[r²SCAN+rVV10] K3Ta2FeO9 (P-3m1), neutral K vacancy (site 1 of 2), 30-atom cell, from the pure elements: formation energy = 4.98 eV
[DFT-r2SCAN] RuCu3S4 (I-42m): lattice constant a = 5.224 Å, lattice constant c = 10.31 Å
[BEEF-vdW] Ti5C4O (Immm) (remark: doubtful: it includes the strain energy of another functional's geometry): formation energy = -1.27 eV per atom
[DFT-r2SCAN] TlCdInBr6 (P312), (11-20) surface, 7.0 Å film: calculated smallest direct gap = 3.285 eV
[MS1] Pd2PtAl (P4/mmm): volume = 14.3 Å³ per atom
[DFT-HSE06] alpha-cobalt (P63/mmc), (0001) surface, 6.0 Å film: calculated band gap = 0.00 eV [observed: bulk Co (P63/mmc): band gap = 0 eV (a metal, no gap)]
[PET-MAD-S 1.6 (machine-learned potential)] RbAgInCl6 (C2), neutral silver interstitial (Ag_i), 27-atom cell, from the pure elements (remark: doubtful): formation energy = -1.28 eV
[DFT-PBEsol] La6Cu3Zn11InGa9 (P2) (remark: doubtful: the average over energy may be far from the value at the Fermi level itself, and can even change the other way): density of states within about 0.4 eV of the Fermi level = 0.428 states/eV per atom
[PET-MAD-S 1.6 (machine-learned potential)] BaZn3Ga (I4mm) (remark: without LO-TO splitting): highest zone-center phonon frequency = 176 cm⁻¹
[r²SCAN+SOC] PdAg3 (Pmmn), (100) surface, 7.0 Å film (remark: doubtful): density of states within about 0.2 eV of the Fermi level = 0.310 states/eV per atom
[DFT-PBEsol] Sc3IrGa5 (P-62m): elastic constant C44 = 86.62 GPa, Poisson's ratio (Hill average) = 0.242, longitudinal speed of sound in a polycrystal = 5.276 km/s, transverse speed of sound in a polycrystal = 3.076 km/s, elastic Debye temperature = 394.9 K
[DFT-PBEsol] CaRuSn (P4/nmm), (100) surface, 13.5 Å film: density of states within about 0.2 eV of the Fermi level = 0.657 states/eV per atom
[AM05] Cd3Zn2S4Te (Imm2), neutral Zn vacancy (next to 2 S and 2 Te), 30-atom cell, from the pure elements (remark: doubtful: it includes the strain energy of another functional's geometry): formation energy = 2.11 eV
[r²SCAN+rVV10] NiV2Se4 (C2/m), (010) surface, 6.7 Å film: density of states within about 0.2 eV of the Fermi level = 0.840 states/eV per atom
[r²SCAN+SOC] YRhAu2 (I4/mmm): density of states within about 0.4 eV of the Fermi level = 0.413 states/eV per atom
[HISS] Sr4MnSnO8 (P4/mmm) (remark: not the ground state): largest spin moment on one atom = 2.801 μB